UO3 (Pm-3m) by r2SCAN+U -> computed band gap 2.1 eV; vs measured: band gap = 2.17 eV (experimental value quoted from Idriss)
(1 1 3) ZnNi6W surface (P4/mmm), non-spin-polarized by r2SCAN -> surface energy 2.5 J m⁻²
(1 5 1) PtNi5 surface (Cmmm) by r2SCAN -> surface energy 2.2 J m⁻²
HfTi4N6 (Cmcm), (001) surface by r2SCAN -> workfunction 4.2 eV
BaSn2S5 (Pccn) by r2SCAN -> K_0 35 GPa
(1 0 0) Sr2P2Se6 surface (P21/c) by r2SCAN -> surface energy 0.2 J m⁻²
TlHgPr (P-62m) by r2SCAN -> mean atomic volume 28 Å^3/atom
Ti3CO (C2/c) by r2SCAN -> mean atomic volume 12 Å^3/atom
Hg3O5As (P21/c) by r2SCAN -> shear modulus G 16 GPa, tensile modulus 43 GPa
(0001) Ga2SrAs2O7 surface (R32) by HSE06, as a correction to r2SCAN+rVV10 (remark: about 2.0 eV more on a face of like energy) -> HSE06 E_vac − E_VBM at the most stable surface 5.06 eV, EA (HSE06) -0.33 eV
(3 1 1) Al2Mo surface (Fddd) by r2SCAN -> workfunction 4.4 eV
GaLaSe2 (Pmc21) by HSE06+D3 -> mean atomic volume 23 Å^3/atom